DFT results

CsPrHgSe3 (space group Cmcm) / hybrid DFT (HSE06) (remark: 4f levels left out) / calculated energy gap: 2.26 eV
Bi4Si3O12 (space group I-43d) / hybrid DFT (HSE06) / calculated energy gap: 5.35 eV [experiment: optical gap = 4.35 eV (single crystal, transmission cut-off wavelength)]
trigonal MgAl₃₆N₃₆ (space group P3m1), no spin / DFT (r2SCAN) / calculated energy gap: 1.07 eV
orthorhombic Ga₃SiCN₃ (space group Pmn2₁) / hybrid DFT (HSE06) / calculated energy gap: 3.49 eV
tetragonal Ag₃Hg₂In₃Se₈ (space group P4̄) / hybrid DFT (HSE06) / calculated energy gap: 0.61 eV
tetragonal BaC₄O₄ (space group I4/mcm) / hybrid DFT (HSE06) / calculated energy gap: 4.14 eV
tetragonal Sr₁₂Al₁₄O₃₃ (space group I4̄) / G0W0 with spin-orbit coupling / calculated energy gap: 3.59 eV
OsSbTe (space group P21/c) / hybrid DFT (HSE06) / calculated energy gap: 1.46 eV
orthorhombic AgTaP₂O₆(P₂O₇) (space group P2₁2₁2₁) / hybrid DFT (HSE06) / calculated energy gap: 3.69 eV
rhombohedral Sr₄HfO₆ (space group R3̄c) / DD-RSH-CAM with spin-orbit coupling / calculated energy gap: 6.77 eV
Ca2Ni21B6 (space group Fm-3m) / DFT (r2SCAN) / calculated energy gap: 0.00 eV
orthorhombic PbY₂Te₄ (space group Pnma) / hybrid DFT (HSE06) / calculated energy gap: 1.78 eV
hexagonal BaMgSiO₄ (space group P6₃) / G0W0 with spin-orbit coupling / calculated energy gap: 7.14 eV
hexagonal Ta₂V₃Ge (space group P6₃/mmc) / DFT (r2SCAN) / calculated energy gap: 0.00 eV
tetragonal Zn₂GeS₄ (space group I4̄2m) / DD-RSH-CAM with spin-orbit coupling / calculated energy gap: 4.25 eV
tetragonal Ba₂OTe (space group P4/nmm) / DFT (r2SCAN) / calculated energy gap: 2.20 eV [experiment: band gap = 2.93 eV (single crystal, optical absorption edge)]